Computed values

Crystal  Symmetry  Case  Functional  Remark  Result  experiment
AlZnBO₄  #82  at a pressure of 12 GPa  PBEsol  -  total (electronic + ionic) dielectric constant 6.7  -
rubidium strontium lead selenide (Rb₂SrPb₂Se₄)  #12  -  LDA  doubtful: it includes the strain energy of another functional's geometry  formation enthalpy -1.03 eV per atom  -
TlBa₂IO₆  #146  at the lattice parameters of Sr₂TlIO₆  r2SCAN+D3(BJ)  without LO-TO splitting  highest optical phonon frequency at Γ 645 cm-1  -
lanthanum scandium oxide (La₄Sc₂O₉)  #164  -  PBEsol  doubtful: the cell is unstable against strain in DFT  single-crystal elastic constant C11 162.4 GPa; single-crystal elastic constant C12 191.9 GPa; single-crystal elastic constant C13 95.35 GPa; single-crystal elastic constant C33 151.3 GPa; single-crystal elastic constant C44 60.27 GPa  -
Mg₃AuAg₂ intermetallic  #123  -  PBEsol  -  mean density of states in a window of roughly ±0.2 eV centred on EF 0.290 states/eV per atom; arithmetic mean of the Voigt and Reuss shear moduli 35.35 GPa; modulus of elasticity (Hill average) 92.24 GPa; single-crystal elastic constant C11 100.3 GPa; single-crystal elastic constant C12 61.77 GPa; single-crystal elastic constant C13 71.63 GPa  -
CdPb₃S₂Se₂  #160  [112̄0]–[11̄00] shear strain: +3.6%  r2SCAN  without LO-TO splitting  highest optical phonon frequency at Γ 237 cm-1  -
Fe2P-type Pt₂Ge  -  -  PBEsol  -  atomic volume 15.2 Å3/atom  -
tantalum indium fluoride (TaInF₆)  #225  -  WC  -  atomic volume 24.8 Å3/atom  -
TiRhPdAg intermetallic  #47  -  HSE12  -  mean density of states in a window of roughly ±0.2 eV centred on EF 0.141 states/eV per atom  -
BeCdGe2As4  I-42m  -  PET-OMat-S (machine-learned potential)  -  formation enthalpy -0.10 eV per atom  -
Sc₂O₂Se  #164  -  SevenNet-0 (machine-learned potential)  -  atomic volume 14.6 Å3/atom  -
cesium palladium bromide (CsPdBr₃)  #12  under biaxial strain of +3% in the (100) plane  r2SCAN  -  strain energy Es 2.228 meV atom⁻¹; average of the two in-plane principal stresses (tension taken as positive) 0.291 GPa  -
Rh  #225  -  r2SCAN  -  atomic volume 13.8 Å3/atom  volume 13.75 Å³/atom (diffraction)
rhenium titanium boride (ReTiB₂)  #38  -  r2SCAN  -  atomic volume 9.9 Å3/atom  -
Zn₈Se₃Te₅  #156  -  DD-RSH-CAM  -  computed band-gap energy 1.88 eV  -
LiKGeCl₆  #216  -  PBEsol  -  formation enthalpy -1.29 eV per atom  -
Mn₂CuAs₂O₈  #2  -  r2SCAN  -  maximum spin magnetic moment on a single atom 4.303 Bohr magnetons  -
zirconium nitride (Zr₃N₂)  #166  +2.4% strain along the [11̄00] axis, no transverse cell relaxation  r2SCAN  -  mean density of states in a window of roughly ±0.2 eV centred on EF 0.427 states/eV per atom; strain energy Es 9.291 meV atom⁻¹; applied uniaxial stress (σ > 0 for tension) 8.383 GPa  -
kotulskite (PdTe)  #194  -  PET-OMat-S (machine-learned potential)  -  atomic volume 22.0 Å3/atom  volume 21.17 Å³/atom (diffraction)
HfRu2Sb  P4/mmm  -  PBEsol  -  ΘD (elastic) 342.2 K  -
Ta₂InAl intermetallic  #119  at the lattice parameters of Zr₂InAl  WC  -  mean density of states in a window of roughly ±0.2 eV centred on EF 0.790 states/eV per atom; average Fermi velocity 3.627 10⁵ m/s  -
K2ScSbTe3S  Pm  +1.2% uniaxial strain along [001]  MACE-MPA-0 (machine-learned potential)  -  atomic volume 32.5 Å3/atom  -
Sn₂AgCuSc₂S₆  #8  +1% strain applied along the [100] axis  CAM-B3LYP  -  computed band-gap energy 3.93 eV  -
zincblende GaSb  #216  under biaxial strain of +2% in the (001) plane  mBEEF  -  strain energy Es 6.622 meV atom⁻¹; average of the two in-plane principal stresses (tension taken as positive) 1.749 GPa  -